Simulation summary

MgZrRhIn [F-43m], (110) surface, film thickness 4.6 Å; LDA+SOC; surface energy 1.51 J/m2
C15 NbCo2 [Fd-3m], Sb atom occupying a Nb lattice site (Sb(Nb)), 1-in-8 replacement; AM05 (remark: doubtful: it includes the strain energy of another functional's geometry); substitution energy 0.36 eV
SrNiCuSi [R3m]; PBEsol; elastic Debye temperature 330.4 K
RbIn4I5 [I4/m], (100) surface, film thickness 10.9 Å; PBEsol; electron affinity 2.79 eV
AgCu9 [Cmmm]; r2SCAN+SOC; density of states within about 0.4 eV of the Fermi level 0.271 states/eV per atom
Ru3IrCu2Al6 [P4mm], neutral Ru vacancy (V(Ru)) (site 3 of 3), cell size N_atoms = 48; r2SCAN; density of states within about 0.4 eV of the Fermi level 0.380 states/eV per atom
LaNiSiN [P4/nmm]; SevenNet-l3i5 (machine-learned potential); shear modulus (Hill average) 41.57 GPa; Young's modulus (Hill average) 113.3 GPa; elastic constant C11 171.4 GPa; elastic constant C12 96.36 GPa; elastic constant C13 119.2 GPa; elastic constant C33 264.6 GPa
Cu6InO8 [Fm-3m], Cd atom occupying an In lattice site (Cd(In)), 1-in-4 replacement; r2SCAN; density of states within about 0.4 eV of the Fermi level 0.439 states/eV per atom
IrSn [P-3m1], Mg atom occupying a Sn lattice site (Mg(Sn)), 1-in-18 replacement; MACE-MPA-0 (machine-learned potential); substitution energy 0.52 eV
TaNbMnB4 [Imm2]; PBEsol (remark: without LO-TO splitting); highest zone-center phonon frequency 801 cm-1
Ti2CrCo [Fm-3m], neutral Ti-on-Co antisite defect (Ti(Co)), cell size N_atoms = 32; PBEsol; net spin moment of the cell 0.001 μB; largest spin moment on one atom 0.000 μB
β-NaGaO2, (010) surface, film thickness 10.8 Å; PBEsol+D3; ionization energy 5.63 eV
Te4O9 [R-3], Hf substituting for Te (6-fold site), 1 in 16; rVV10; net spin moment of the cell 2 μB; largest spin moment on one atom 0.129 μB
KAsF4 [C2]; r2SCAN; median energy of the optical transitions 11.18 eV
α-Sr2VO4 [I4/mmm], Bi substituting for Sr, 1 in 10; r2SCAN; density of states within about 0.4 eV of the Fermi level 0.224 states/eV per atom; spin polarisation near the Fermi level 96.55 %; net spin moment of the cell 6 μB; largest spin moment on one atom 1.068 μB
Mg2Cd2S3Se [R3m], neutral S vacancy (site 1 of 3), 32-atom cell; r2SCAN; mean outward shift of the defect site's first shell of neighbours -0.191 Å; largest shift of a host atom 0.864 Å
Yb5Si3 [P6_3/mcm]; PET-OMat-S (machine-learned potential); formation energy -0.74 eV/atom; vs experiment: formation enthalpy -386.4 kJ/mol (298 K, Knudsen effusion mass spectrometry and weight loss)
Cu4La3SbO4S2Se2 [I4mm]; r2SCAN; hole mass (harmonic mean over directions) 1.207 m_e; energy of mixing from Cu2Sb2O2SSe and Cu2La2O2SSe in the P4mm structure -29.89 meV/atom
Bi2O2BrI [P4mm], freestanding sheet, 2 monolayers; r2SCAN+D3(BJ) (remark: doubtful); ionization energy 6.81 eV
SrRhZn [P4/nmm], (100) surface, film thickness 11.2 Å; HSE03; work function 2.86 eV
MgBi2F12 [P-1]; PET-MAD-S 1.6+D3(BJ) (machine-learned potential); bulk modulus 25 GPa
Tl2HfCl4I2 [C2/m]; r2SCAN; volume 33.0 Å³/atom
Ti3Fe8Al [R3m], neutral Ti vacancy (V(Ti)) (next to 12 Fe and 4 Ti), 36-atom supercell, referenced to the pure elements; r2SCAN (remark: doubtful: it includes the strain energy of another functional's geometry); formation energy 3.61 eV
AuBS2 [P2_1]; PBEsol; volume 17.4 Å³/atom